First-principles data

When Nb2As3 [C2/m, monoclinic] is calculated with rSCAN, the mean atomic volume is 19.5 Å3/atom.
When a two-dimensional crystal of BiSbTe3 (-3% biaxial strain in its plane) is calculated with r²SCAN+D4 (remark: doubtful), the E_vac − E_CBM is 3.71 eV.
We ran GGA-PBE on ordered GaP0.6As0.4 [R3m, rhombohedral] (+2.4% biaxial strain in the (0001) plane) and found that its mean atomic volume is 22.8 Å3/atom.
When Ba3MgNb2O9 [P-3m1] (at 2.5 GPa) is calculated with WC, the directional harmonic mean hole mass ⟨1/mh*⟩⁻¹ is 1.196 mₑ.
When a two-dimensional crystal of Pb5CdO6 is calculated with GGA-PBEsol, the cell parameter a is 4.259 Å, the length of lattice vector b is 11.48 Å, the mean NN distance is 2.248 Å, the thickness excluding van der Waals radii is 2.491 Å, the shortest Pb–X distance (X in the first shell) is 2.270 Å and the d_max from Pb to its first coordination shell is 2.373 Å.
When Mo4SeTe7 [Pm] (-0.8% biaxial strain in the (001) plane) is calculated with HSE06@PBE, the calculated min. direct gap is 1.242 eV.
When Zn2MgO3 [Cmc21, orthorhombic] is calculated with GGA-PBE, the formation energy is -1.98 eV per atom.
When AuAl2 [I4/mcm, tetragonal] is calculated with EAM (force field), the mean atomic volume is 18.7 Å3/atom. As measured, AuAl2 (Fm-3m) has a volume of 18.00 Å³/atom (diffraction).
We ran LDA on PbSi3C [C2/m, monoclinic] (at 8 GPa) and found that its electronic density of states near the Fermi level (within about 0.2 eV) is 0.230 states/eV per atom.
We ran LDA on ZnO [F-43m, cubic] (+1.8% shear strain between [001] and [110]) and found that its effective mass of electrons is 0.12 mₑ. As measured, unstrained ZnO (wurtzite, P63mc) has an electron mass of 0.24 m_e.
When AlSb [F-43m] is calculated with HSE06@PBE, the calculated min. direct gap is 2.199 eV. In experiments on it, the smallest direct gap is 2.22 eV (300 K).
We ran revTPSS on Al2ScN3 [P3m1, trigonal] (+2% biaxial strain in the (0001) plane, other dimensions held) and found that its strain energy Es is 11.16 meV atom⁻¹ and its average in-plane stress (σxx + σyy)/2 (tensile > 0) is 7.684 GPa.